First-principles data

crystal; symmetry; experimental value; functional; c44 [GPa]; Hill-averaged Poisson ratio; calculated Vickers hardness (empirical relation) [GPa]; speed of sound (longitudinal, polycrystalline) [km s⁻¹]; transverse sound velocity vt of the polycrystalline aggregate [km s⁻¹]; Debye temperature derived from elastic moduli [K]
4H-germanium; #194; "Ge (Fd-3m): Poisson's ratio 0.207 (isotropic average of measured elastic constants); Ge (cubic, Fd-3m): longitudinal speed of sound 5.295 km/s (0 K), transverse speed of sound 3.207 km/s (0 K); Ge (diamond structure, Fd-3m): Debye temperature 370 K (approximate value); Ge (diamond, Fd-3m): Knoop hardness 800 kgf/mm² (298 K)"; CHGNet 0.3.0 (machine-learned potential); 4.25; 0.468; 0.533; 3.391; 0.836; 98.70